Calculated properties

Formula; Space group; Case; Theory; Remark; Computed electronic band gap [eV]; expt.
cubic dysprosium(III) oxide; #206; structure relaxed at the r²SCAN level; HISS; 4f levels left out; 6.26; band gap 4.8 eV
carlinite (thallous sulfide); -; structure from r2SCAN with the rVV10 vdW correction; B3LYP; -; 1.82; band gap 1.12 eV (anti-CdI2-type superstructure, optical absorption)
Mo2S3; P21/m; -; rVV10; -; 0.00; -
rhombohedral AgAsSe₂; #166; structure relaxed at the r²SCAN level; an optimally tuned hybrid with spin-orbit coupling; -; 0.18; AgAsSe2 (rocksalt (B1), Fm-3m): band gap 0.9 eV
Cs3Cu2I5; Pnma; on the r2SCAN+rVV10 structure; HISS; -; 4.33; optical gap 4.25 eV (as the lowest-energy peak, at 10 K, by photoluminescence excitation spectroscopy, on a single crystal)
spinel cadmium ferrite; -; after r2SCAN+U structural relaxation; r²SCANh; -; 2.83; band gap 2.3 eV (n-type)
orthorhombic ZnGeN2; Pna21; on the r2SCAN structure; B3LYP; -; 3.64; band gap 3.4 eV (beta-NaFeO2-type orthorhombic, powder, UV-vis diffuse reflectance)
calcite-type magnesium carbonate; -; -; revPBE; -; 5.04; -
MoSi2-type OsAl₂; -; -; hybrid DFT (HSE06); -; 0.97; -
Li2BeF4; R-3; -; vdW-DF-cx; -; 7.76; -
chalcopyrite silver indium diselenide; #122; structure from r2SCAN with the rVV10 vdW correction; CAM-B3LYP; -; 3.29; band gap 1.24 eV (chalcopyrite)
monoclinic KCu₄AsS₄; #4; structure relaxed at the r²SCAN level; LC-ωPBE; -; 6.83; -
orthorhombic cesium thulium zinc telluride (CsTmZnTe₃); #63; structure from r2SCAN with the rVV10 vdW correction; r²SCANh; 4f levels left out; 2.24; -
hexagonal Pr₃Ga₃Ge₂O₁₀S₃; #190; structure relaxed at the r²SCAN level; G0W0 from PBE; 4f levels left out; 4.96; -
monoclinic Ag₇PbP₃S₁₂; #14; -; PBE0; it relaxed far from the starting structure; 3.54; Ag7PbP3S12 (monoclinic): band gap 2.09 eV
pyrite-type osmium disulfide; -; -; vdW-DF-cx; -; 0.00; optical gap 2.0 eV (300 K, direct)
K2S; Fm-3m; on the r2SCAN+rVV10 structure; G0W0 from r²SCAN; -; 4.37; -
orthorhombic cesium yttrium mercury selenide (CsYHgSe₃); #63; structure from r2SCAN with the rVV10 vdW correction; G0W0 from r²SCAN; -; 2.83; band gap 2.54 eV (single crystal, (001) face, single-crystal optical absorption)
wolframite-type magnesium molybdate; -; -; r²SCANh; -; 3.79; MgMoO4 (C2/m): optical gap 4.97 eV (the energy at which the edge's Urbach tails converge, from 100 to 500 K, by optical absorption, on a single crystal)
cubic thallium sesquioxide; #206; structure relaxed at the r²SCAN level; hybrid DFT (HSE06); -; 0.22; band gap 1.4 eV
pyrochlore Sn₂Ta₂O₇; -; -; BLYP; -; 1.59; -
bixbyite-type thulium sesquisulfide; -; structure relaxed at the r²SCAN level; hybrid DFT (HSE06); 4f levels left out; 3.17; Tm2S3 (cubic): band gap 2.43 eV
triclinic niobium pentabromide; #2; -; RPBE; it relaxed far from the starting structure; 1.70; NbBr5 (phase not stated): band gap 2.0 eV
BaCuSeF; P4/nmm; on the r2SCAN structure; hybrid DFT (HSE06); -; 2.54; band gap 3.0 eV (298 K, bulk sample, undoped)
zircon lutetium orthovanadate; -; structure relaxed at the r²SCAN level; LAK; -; 3.45; band gap 3.8 eV (single crystal)
tetragonal Na₃WO₄Cl; #129; -; HSEsol; -; 6.24; -
chernovite-(Y) (yttrium arsenate); -; structure relaxed at the r²SCAN level; G0W0 from PBE; -; 6.81; -
beta-silver(I) iodide; -; -; DFT (PBE); -; 1.36; band gap 2.8 eV (wurtzite, 300 K)
perovskite lanthanum rhodate; -; -; HSEsol; -; 2.13; band gap 1.6 eV (perovskite, approximate value)
Magnéli phase V₅O₉; -; after r2SCAN+U structural relaxation; hybrid DFT (HSE06); -; 0.84; band gap 0.2 eV
orthorhombic strontium bismuth oxide (Sr₂Bi₂O₅); #62; structure relaxed at the r²SCAN level; LC-ωPBE; -; 7.89; -
monoclinic zinc tungstate; #13; structure relaxed at the r²SCAN level; hybrid DFT (HSE06); -; 4.41; -